* tetragonal Ti2InSn (space group No. 139): r2SCAN modulus of rigidity 55 GPa, Young's modulus 137 GPa
* hexagonal Mg4PoSe3 (space group No. 187): r2SCAN+rVV10 formation enthalpy -1.22 eV atom⁻¹
* orthorhombic PbBi2Nb2O9: r2SCAN bulk modulus K 66 GPa
* monoclinic Pr6Dy9H4O15F11 (space group No. 8), substitutional Ca impurity at the Dy site (CaDy): r2SCAN, against HSE06's band edges (remark: 4f levels left out) donor depth below Ec 2.41 eV, energy separation between the deepest defect level and the nearest band edge 2.41 eV, acceptor transition level relative to the valence band maximum 2.58 eV
* monoclinic Ra5PS3 (space group No. 11): r2SCAN+rVV10 formation enthalpy -1.78 eV atom⁻¹
* Bi2MgO6 (space group Pnma): r2SCAN density ρ 7.24 g cm⁻³, decomposition energy ΔEd (compound minus competing phases) 90 meV/atom, cohesive energy per atom 3.90 eV atom⁻¹
* monoclinic GeAs (space group No. 12): HSE06 calculated minimum direct band gap 1.89 eV, calculated energy gap including spin-orbit interaction 1.72 eV; vs experiment: GeAs (monoclinic layered, C2/m): band gap 0.8 eV (single crystal, 77 K, scanning tunnelling spectroscopy)
* triclinic In5Ga2Al5TeS17 (space group No. 1): HSE06 calculated VBM–CBM gap 2.92 eV
* rhombohedral Ba2BiNbO6 (space group No. 148): HSE06 formation enthalpy -2.50 eV atom⁻¹
* Pb2YSbO6 (space group R3): HSEsol formation enthalpy -1.94 eV atom⁻¹
* monoclinic SrLa4O7 (space group No. 12), (20-3) slab: r2SCAN surface formation energy 0.80 J/m²
* orthorhombic RbGa3O5 (space group No. 51): HSE06 calculated minimum direct band gap 3.98 eV, calculated energy gap including spin-orbit interaction 3.98 eV
* orthorhombic HfNi (space group No. 51): r2SCAN vF (rms) 4.70 10⁵ m/s, a-axis plasma frequency 4.13 eV, ωp (E ∥ b) 5.25 eV, ωp (E ∥ c) 3.27 eV
* rhombohedral TlIn5Hf2(BO3)8 (space group No. 148), neutral O vacancy defect (VO), O-rich: r2SCAN formation enthalpy 5.93 eV
* antiperovskite Ni3ZnN, (111) slab, no spin: r2SCAN surface formation energy 1.85 J/m²
* Sc5ZrN4 (space group P-3m1): r2SCAN+rVV10 formation enthalpy -1.79 eV atom⁻¹
* trigonal RhPt3Sb4 (space group No. 164), (10-13) slab: r2SCAN surface formation energy 0.76 J/m²
* AgCu2VO4 (space group C2/c): HSE06 calculated minimum direct band gap 1.88 eV, calculated energy gap including spin-orbit interaction 1.84 eV
* triclinic GdSn2V8SbO28 (space group No. 2): r2SCAN bulk modulus K 65 GPa
* rhombohedral CsAsS (space group No. 148): r2SCAN+rVV10 cell volume per atom 35.8 Å^3/atom
* cubic PbTiO3, (211) slab: r2SCAN surface formation energy 0.85 J/m²
* rhombohedral ScInSe2 (space group No. 166): an optimally tuned hybrid with spin-orbit coupling calculated VBM–CBM gap 0.58 eV
* RbNaCa2I6 (space group R-3): r2SCAN+rVV10, for its lowest face E_surf 0.12 J/m², ionisation potential (IP) of the facet 7.33 eV
* orthorhombic TiNbCoNiSi2 (space group No. 26): r2SCAN bulk modulus K 210 GPa